First-principles data

beta-MgMoO₄, Te on the Mo site (site 1 of 2), 1 of 4 replaced by DSH => theoretical width of the largest electronic gap close to EF 6.710 eV, theoretical electronic gap between occupied and empty levels 6.710 eV [observed: MgMoO4 (C2/m): optical gap = 4.97 eV (the energy at which the edge's Urbach tails converge, from 100 to 500 K, by optical absorption, on a single crystal)]
K₄IrO₄ (space group No. 12), N on the O site, 1 of 16 replaced by HISS => theoretical width of the largest electronic gap close to EF 2.874 eV, theoretical electronic gap between occupied and empty levels 2.874 eV, M_tot per cell 9 μB, maximum local spin moment 1.527 μB
BaHfSe₃ (space group No. 63), neutral H interstitial, cell size N_atoms = 30 by HSE06 => theoretical width of the largest electronic gap close to EF 0.974 eV, theoretical electronic gap between occupied and empty levels 0.000 eV
B₃P₂Sb (space group No. 44) by DD-PBE0 => theoretical width of the largest electronic gap close to EF 1.094 eV, theoretical electronic gap between occupied and empty levels 1.094 eV
Sn₃PtS₆Se₂ (space group No. 156), neutral S antisite on the Se site (next to 3 Pt), cell size N_atoms = 36 by HSE06+D3(BJ) => theoretical width of the largest electronic gap close to EF 1.167 eV, theoretical electronic gap between occupied and empty levels 1.167 eV
chalcopyrite CdGeAs2 (space group I-42d), Sb substituting for As, 1 in 16 by PBE0 => theoretical width of the largest electronic gap close to EF 0.965 eV, theoretical electronic gap between occupied and empty levels 0.965 eV [observed: undoped CdGeAs2 (I-42d): band gap = 0.57 eV]
Zn₃Mo₂O₉ (space group No. 11), As on the O site (site 7 of 7), 1 of 18 replaced by r2SCAN+rVV10 (remark: doubtful) => theoretical width of the largest electronic gap close to EF 1.198 eV
thortveitite-type Sc₂Ge₂O₇ by r2SCAN0 => theoretical width of the largest electronic gap close to EF 7.473 eV, theoretical electronic gap between occupied and empty levels 7.473 eV
CdSnGe2O7 (space group Imma), Si substituting for Ge (site 1 of 2), 1 in 8 by HSE06 => theoretical width of the largest electronic gap close to EF 2.578 eV, theoretical electronic gap between occupied and empty levels 2.578 eV
Lu₃AlO₆ (space group No. 148) by HSE06 => theoretical width of the largest electronic gap close to EF 6.139 eV, theoretical electronic gap between occupied and empty levels 6.139 eV
SnSSe (space group C2), neutral Se-on-S antisite, 36-atom cell by PBEsol => theoretical width of the largest electronic gap close to EF 1.297 eV, theoretical electronic gap between occupied and empty levels 1.297 eV [observed: SnSSe (alloy, P-3m1): band gap = 1.59 eV (nanostructure, diffuse reflectance)]
BaSn₂O₃ (space group No. 29), neutral O vacancy (site 3 of 3), cell size N_atoms = 24 by HSE06 => theoretical width of the largest electronic gap close to EF 1.164 eV, theoretical electronic gap between occupied and empty levels 1.164 eV
Y₃O₄Cl (space group No. 63), N on the O site (site 1 of 3), 1 of 16 replaced by r2SCAN+D3(BJ) (remark: doubtful) => theoretical width of the largest electronic gap close to EF 2.542 eV
LiSr₂AgO₄ (space group No. 123) by HSE06 => theoretical width of the largest electronic gap close to EF 2.159 eV, theoretical electronic gap between occupied and empty levels 2.159 eV
SnGe₂N₄ (space group No. 227), neutral Sn vacancy, cell size N_atoms = 28 by vdW-DF-cx => theoretical width of the largest electronic gap close to EF 0.648 eV, theoretical electronic gap between occupied and empty levels 0.648 eV
As₂SSe₂ (space group No. 12) by TM => theoretical width of the largest electronic gap close to EF 0.678 eV, theoretical electronic gap between occupied and empty levels 0.678 eV [observed: As2SSe2 (amorphous): optical gap = 1.62 eV (298 K, photon energy where absorption coefficient is about 8 cm-1, optical transmission)]
ReO₂F₃ (space group No. 14), N on the O site (site 2 of 2), 1 of 16 replaced by HSE06 (remark: doubtful) => theoretical width of the largest electronic gap close to EF 2.960 eV
RuAgF₆ (space group No. 148), neutral native Ag interstitial, cell size N_atoms = 32 by r²SCAN => theoretical width of the largest electronic gap close to EF 0.790 eV, theoretical electronic gap between occupied and empty levels 0.000 eV
Ba2AuInO4 (space group P4/mmm), Al substituting for In, 1 in 4 by vdW-DF-C09 => theoretical width of the largest electronic gap close to EF 1.614 eV, theoretical electronic gap between occupied and empty levels 1.614 eV
Sr6ZrO8 (space group Fm-3m), S substituting for O (6-fold site), 12.5% S by vdW-DF2 => theoretical width of the largest electronic gap close to EF 3.060 eV, theoretical electronic gap between occupied and empty levels 3.060 eV
In3GaSe2S2 (space group Cm), P substituting for Se (next to 1 Ga and 2 In), 1 in 6 by HSE06+D3(BJ) => theoretical width of the largest electronic gap close to EF 1.141 eV, theoretical electronic gap between occupied and empty levels 0.000 eV
Cd3O2S (space group Cc) by DD-r2SCANH => theoretical width of the largest electronic gap close to EF 1.419 eV, theoretical electronic gap between occupied and empty levels 1.419 eV
AgC2N3 (space group Pnma) by LDA => theoretical width of the largest electronic gap close to EF 3.286 eV, theoretical electronic gap between occupied and empty levels 3.286 eV
Cd₅Zn₃S₇Se (space group No. 156), neutral Se antisite on the S site (site 7 of 7), cell size N_atoms = 48 by DD-r2SCANH => theoretical width of the largest electronic gap close to EF 2.249 eV, theoretical electronic gap between occupied and empty levels 2.249 eV
In₃Al₂P₅ (space group No. 8), neutral In vacancy (site 2 of 3), cell size N_atoms = 30 by HSE06 (remark: doubtful: the moment doesn't fit the electron count, so bands are partly filled on this k-mesh) => theoretical width of the largest electronic gap close to EF 1.259 eV, theoretical electronic gap between occupied and empty levels 0.000 eV, M_tot per cell 2 μB, maximum local spin moment 0.461 μB [observed: In3Al2P5 (alloy, P63mc): band gap = 2.23 eV (nanostructure, 300 K, photoluminescence)]
VOF2 (space group Pnn2), Cl substituting for O, 1 in 8 by r²SCAN (remark: doubtful: the result may have an error that comes from the set-up or the analysis) => theoretical width of the largest electronic gap close to EF 0.714 eV
1T-SnSe2 (space group P-3m1), Si substituting for Sn, 1 in 9 by r2SCAN50 => theoretical width of the largest electronic gap close to EF 3.281 eV, theoretical electronic gap between occupied and empty levels 3.281 eV [observed: undoped SnSe2 (P-3m1): band gap = 1.02 eV]
Se₂S (space group No. 5) by DSH => theoretical width of the largest electronic gap close to EF 2.433 eV, theoretical electronic gap between occupied and empty levels 2.433 eV
chalcopyrite CdSiAs2 (space group I-42d) by HSE06 => theoretical width of the largest electronic gap close to EF 1.433 eV, theoretical electronic gap between occupied and empty levels 1.433 eV [observed: band gap = 1.6 eV (chalcopyrite, 298 K)]
Sc₃In₂AlN₆ (space group No. 38) by PBE0 => theoretical width of the largest electronic gap close to EF 2.676 eV, theoretical electronic gap between occupied and empty levels 2.676 eV
HfZr₂SiC₄ (space group No. 156), Lu on the Zr site (site 2 of 2), dopant: Lu, 12.5% by LDA => theoretical width of the largest electronic gap close to EF 0.710 eV, theoretical electronic gap between occupied and empty levels 0.000 eV
FrYO2 (space group P63/mmc), neutral Fr vacancy, 32-atom cell by HSE06 => theoretical width of the largest electronic gap close to EF 3.833 eV, M_tot per cell 1 μB, maximum local spin moment 0.088 μB